Crystal; Space group; Case; Functional; Remark; Highest-frequency Γ mode without LO–TO splitting [cm-1]; expt.
Ta5V3; P4/mmm; -; PET-OMAD-S (machine-learned potential); without LO-TO splitting; 234; -
NbIrPb; F-43m; -; DFT-LDA; without LO-TO splitting; 186; -
Zn4STe3; P3m1; -; PET-OMat-S (machine-learned potential); without LO-TO splitting; 284; -
SnIn2Ni6Sb; Pmm2; -; PET-OMat-S (machine-learned potential); without LO-TO splitting; 291; -
COTe; R3m; pressurized to 0.5 GPa; HSE06+D3; without LO-TO splitting; 2029; -
Hg3PI3; Pm; -; DFT (PBEsol); without LO-TO splitting; 337; -
Al2In; P-3m1; -; PET-MAD-S 1.6 (machine-learned potential); without LO-TO splitting; 299; -
ZnLuGe; P63/mmc; -; DFT (PBEsol); without LO-TO splitting; 267; -
KCsAs3; Fmmm; -; PET-MAD-S 1.6 (machine-learned potential); without LO-TO splitting; 297; -
AlHf4C2As; P-6m2; -; MACE-MPA-0 (machine-learned potential); without LO-TO splitting; 437; -
C12H11Cl3CoN6; P-1; -; rVV10; without LO-TO splitting; 3311; -
Ga3Ag3Y3SrBa2; Imm2; -; SevenNet-0 (machine-learned potential); without LO-TO splitting; 131; -
Sn2In3IrScY2; Amm2; -; SevenNet-0 (machine-learned potential); "doubtful: it relaxed to a cell whose proportions differ from the given one's by over 8%; without LO-TO splitting"; 173; -
Fe2HfGe; Fm-3m; -; SevenNet-0 (machine-learned potential); without LO-TO splitting; 162; -
SnZnTl2Se4; I-42m; -; DFT (PBEsol); without LO-TO splitting; 243; -
Zn2SSe; R3m; -; DFT (PBEsol); without LO-TO splitting; 301; -
ZrPt2; Immm; -; DFT (PBEsol); without LO-TO splitting; 168; -
NbPd; P4/mmm; -; DFT (PBEsol); without LO-TO splitting; 205; -
Au12Mn3Sc; P4/mmm; -; MACE-MPA-0 (machine-learned potential); "not the ground state; without LO-TO splitting"; 184; -
SrMgSi4; P6/mmm; -; DFT (PBEsol); without LO-TO splitting; 311; -
PtBaSi3; I4mm; -4.5% (001) biaxial strain, out-of-plane dimension fixed; DFT (PBEsol); without LO-TO splitting; 390; -
Ni2CaSb2; I4/mmm; -; r2SCAN meta-GGA; without LO-TO splitting; 223; -
Mg4Zn2Se5Te; P3m1; -; PET-MAD-S 1.6 (machine-learned potential); without LO-TO splitting; 337; -
Al4NiCo5WTi; Pmmm; -; MACE-MPA-0 (machine-learned potential); without LO-TO splitting; 342; -
Nb3WC2N2; P3m1; -; BEEF-vdW; without LO-TO splitting; 700; -
Au3Pt4; R3; -; PET-OMAD-S (machine-learned potential); without LO-TO splitting; 166; -
GaNi9Sc2; P4/mmm; -; MACE-MPA-0 (machine-learned potential); without LO-TO splitting; 255; -
Ga5N2As2Sb; R3m; -; PET-OMAD-S (machine-learned potential); without LO-TO splitting; 591; -
Au5Ga3; P4/mmm; -; MACE-MPA-0 (machine-learned potential); without LO-TO splitting; 144; -
Pd5CoFe; R3m; -; EAM (force field); without LO-TO splitting; 251; -
AlPSnS; P3m1; -; PET-OMAD-S+D3(BJ) (machine-learned potential); without LO-TO splitting; 406; -
KF2H; R-3m; -; DFT (PBEsol); without LO-TO splitting; 1652; KF2H (I4/mcm): highest zone-centre phonon = 1450 cm⁻¹ (infrared absorption between 90 and 293 K)